Within Boltzmann equation in r2SCAN, ZnBe₄Te₄S (No. 160) (temperature: 300) is found to have a κl,avg at room temperature (r²SCAN) of 28.8 W/(m·K), a κ_lat along the lowest-conductivity axis (T = 300 K, BTE, r²SCAN) of 20.05 W/(m·K), a ratio of maximum to minimum directional lattice thermal conductivity at room temperature from the Boltzmann transport equation with the r2SCAN functional of 1.65, an average phonon linewidth-to-frequency ratio at room temperature from the Boltzmann transport equation with r2SCAN of 0.50 % and a Wigner coherence term as a fraction of the total lattice thermal conductivity at room temperature (r2SCAN, Boltzmann transport) of 0.00 %.
BeB7P8 (F-43m) was studied in r2SCAN, where its incompressibility equals 156 GPa.
Mg₃Bi₂ (No. 137) was studied in r2SCAN, where its formation energy from the elements equals -0.32 eV per atom. As measured, Mg3Bi2 (P-3m1) has a formation enthalpy of -30.3 kcal/mol, or -0.263 eV/atom (298 K).
GaGe₂SbTe₆ (No. 149) was studied in r2SCAN+rVV10, where its mass per unit volume equals 5.84 g cm⁻³, its decomposition energy ΔEd (compound minus competing phases) equals 35 meV/atom and its atomisation energy per atom equals 3.03 eV per atom.
Within r2SCAN, ReB₃ (No. 164) is found to have a net magnetization of 0.00 μB/atom.
Within r2SCAN, Be₃MoN₄ (No. 31) is found to have a modulus of rigidity of 113 GPa and a Young's modulus of elasticity of 283 GPa.
Within Boltzmann equation in r2SCAN+D4, PtGa₂V₂Te₇ (No. 194) is found to have a Wigner coherence term as a fraction of the total lattice thermal conductivity at room temperature (r2SCAN, Boltzmann transport) of 1.00 % and an average frequency-normalised phonon broadening at room temperature from r2SCAN including dispersion interactions of 0.7 %.
Within HSE06, KSnSb (P63mc) is found to have a V/N of 37.2 A^3/atom. Measurements on KSnSb (P63mc) find a volume of 35.89 Å³/atom (diffraction).
Within r2SCAN+rVV10, HfGe₄S₆(0001) surface (No. 161) is found to have a γ_surf of 0.19 J m⁻².
Within r2SCAN+rVV10, Cs₄TlInSb₄ (No. 62) is found to have an incompressibility of 15 GPa.
Within r2SCAN+U, crednerite CuMnO₂ is found to have a modulus of rigidity of 45 GPa and a Young's modulus of elasticity of 122 GPa.
InGa3O6 (Cm) was studied in HSE06, where its calculated energy gap equals 3.72 eV. As measured, In0.5Ga1.5O3 (alloy, monoclinic beta-Ga2O3 type (dominant), C2/m) has a band gap of 4.55 eV (film).
skippenite (Bi₂TeSe₂) (No. 166) was studied in HSE06, where its calculated energy gap equals 1.37 eV. In experiments on Bi2TeSe2 (alloy, R-3m), the band gap is 0.25 eV (ARPES at 10-80 K).
Sr₁₈NiTi₈O₃₆ (No. 12) was studied in r2SCAN, where its incompressibility equals 137 GPa.
The (411) surface of CaIn4Sn4 (I4/mmm) was studied in r2SCAN, where its γ_surf equals 0.34 J m⁻².
Sc₂O₂S (No. 194) was studied in r2SCAN, where its mass per unit volume equals 3.78 g cm⁻³, its decomposition energy ΔEd (compound minus competing phases) equals -34 meV/atom and its atomisation energy per atom equals 6.68 eV per atom.
Sc4SbSeBr4 (P2/m) was studied in r2SCAN, where its calculated energy gap equals 0.00 eV.
In₂WO₆ (No. 150) was studied in HSE06, where its calculated smallest valence-to-conduction band separation at the same k-point equals 4.22 eV.
CaNiCo₂O₆ (No. 8) was studied in r2SCAN, where its incompressibility equals 133 GPa.
Ba₂YFeO₆ (No. 225) was studied in r2SCAN+U, where its V/N equals 13.8 A^3/atom.
Within linear response in r2SCAN, V₆RhGa (No. 200) (spin-orbit: if heavy) is found to have a dimensionless e-ph coupling constant of 0.72.
KBaBiUO₇ (No. 11) was studied in strained cells' stresses (r2SCAN), where its longitudinal modulus used as AMSET input equals 142 GPa.
Within AMSET without the carriers' screening of phonons (r2SCAN's bands fitted to HSE06's, with spin-orbit coupling), Zn₂GeAs₂I₂ (No. 115) (temperature: 600, bands: hse06, carriers: electrons, doping: 19) is found to have an electron POP scattering rate at 600 K (undoped crystal) of 127.6 per ps and a S (AMSET, ne = 10¹⁹ cm⁻³, T = 600 K) of -369 μV K⁻¹.
K₂BeSe₂ (No. 72) was studied in r2SCAN+rVV10, where its modulus of rigidity equals 14 GPa and its Young's modulus of elasticity equals 36 GPa.